Simulation summary

| Formula | Space group | Case | measured | Method | Remark | Calculated band gap [eV] |
|---|---|---|---|---|---|---|
| Bi₄Sb₂Se₆Te₃ | - | 2D sheet | - | hybrid DFT (HSE06) | - | 1.32 |
| hexagonal CdTe | - | (10-10)-oriented surface, film thickness 4.0 Å | CdTe (P63mc): band gap 1.47 eV (film, UV-Vis absorption) | DFT-PBEsol | - | 1.78 |
| ordered HfSe₁.₂₅S₀.₇₅ | - | 2D sheet | - | hybrid DFT (HSE06) | - | 1.23 |
| rock-salt AlSb | Fm-3m | - | AlSb (sphalerite, F-43m): band gap 1.6 eV (298 K) | DFT-PBEsol | - | 0.00 |
| Janus PtSSe | - | 2D sheet, 2-layer | - | DFT-PBE | - | 0.39 |
| monoclinic Ga₂O₃ | - | (100)-oriented surface, film thickness 6.0 Å | bulk Ga2O3 (β, C2/m): optical gap 4.7 eV (single crystal, (100) face, UV transmission) | HSE06@PBE | - | 3.99 |
| CdMn₃Te₄ | P-3m1 | (10-10)-oriented surface, film thickness 11.0 Å | - | DFT-PBE | not the ground state | 0.00 |
| SrRuO3 | Cmcm | - | SrRuO3 (Pnma): band gap 0 eV (a metal, no gap) | DFT-PBE | - | 0.00 |
| chalcopyrite CaGeN₂ | - | (110)-oriented surface, film thickness 7.7 Å | - | r²SCAN+D3(BJ) | - | 2.39 |
| Mg₃Sn | - | (0001)-cut slab, approx. thickness 10 Å, In instead of the outermost Mg | - | DFT-PBE | - | 0.00 |
| ordered Sr₁.₅Ca₀.₅PbTiO₆ | P-4 | - | - | DFT-PBEsol | - | 1.80 |
| ordered In₀.₅Ga₀.₅Se | Pmn2₁ | - | - | PBE+D3 | - | 0.48 |